DFT results

compound  space group  system  experimental value  theory  remark  mean atomic volume [Å³/atom]
RbKZnSn  P21/m  +3.6% biaxial strain in the (001) plane  -  CHGNet 0.3.0+D3(BJ) (machine-learned potential)  doubtful: it relaxed to a cell whose proportions differ from the given one's by over 8%  35.7
InHfSb  #129  -  -  vdW-DF3-opt2  -  24.0
α-plumbous oxide  -  +3% biaxial strain in the (110) plane  unstrained PbO (P4/nmm): volume = 19.84 Å³/atom (diffraction)  r2SCAN+rVV10  -  20.9
Zr2TiS2Se4  #164  -  -  rVV10  -  23.8
Pt2Al3  #164  -  -  r2SCAN-L  -  16.0
FrCsAg2Te2  #164  -  -  PBEsol  -  36.6
FeCo2Ir6  #162  -  -  SevenNet-l3i5 (machine-learned potential)  not the ground state  13.5
Co2Zn2Ge  #164  -  -  HSE12  -  13.2
WHf2S2Se4  #5  -  -  BEEF-vdW  -  24.2
GaAl3N3Sb  #156  -  -  rVV10  -  15.0
CdPdAu6  #139  -  -  r2SCAN  -  17.4
RaAlInTe4  #23  +2.4% uniaxial strain along [100]  -  r2SCAN  -  39.4
RbCd2BO3BrCl  #146  -  -  MACE-MPA-0 (machine-learned potential)  -  27.5
KMg4SbBi2  #123  -  -  PET-OMAD-S (machine-learned potential)  -  30.4
Ba2GaO4  #139  -  -  r2SCAN+SOC  -  15.3
Y4S  #166  -  -  optB88-vdW  -  28.5
ZrPtRuZn  #216  -  -  HSE06  -  15.7
ordered Mg0.25Hg0.75Te  #115  -  -  PBEsol+U  -  34.3
ordered In2S0.5Se1.5Te  #160  -  -  HSE06+D3(BJ)  -  25.3
monoclinic Cu2SiS3  Cc  +3.6% uniaxial strain along [001]  -  vdW-DF3-opt1  -  17.5
Ba4Pt2ZnCuSb4  Imm2  -3% uniaxial strain along [001]  -  PBEsol  -  28.6
IrNiGe2  Pmc21  -  -  HSE06  -  14.3
ordered K0.5Rb0.5AgO2  #38  at 7.5 GPa  -  PBEsol  -  15.3
niobium dioxide fluoride  #74  -  -  HSE06  -  15.0
alpha-cristobalite silicon(IV) oxide  -  -1% biaxial strain in the (110) plane  unstrained SiO2 (P41212): volume = 14.40 Å³/atom (338 K, diffraction)  BEEF-vdW  -  14.2
Fr2NaAlF6  #225  -  -  LDA+SOC  -  15.6
YSbV2O8  #119  -  -  vdW-DF3-opt2  -  13.5
W2NiAl3  #166  -4.5% uniaxial strain along [0001]  -  rev-vdW-DF2  -  13.4
V2CGe  #166  -  -  PBEsol  -  11.8
Nb2VMo  #225  -  -  MACE-MPA-0 (machine-learned potential)  -  16.5
chalcopyrite NaPN2  I-42d  -  volume = 10.78 Å³/atom (diffraction)  PET-OMat-S (machine-learned potential)  -  11.0
ordered In0.25Al0.75As0.25Sb0.75  #8  -  -  HSE06  -  28.9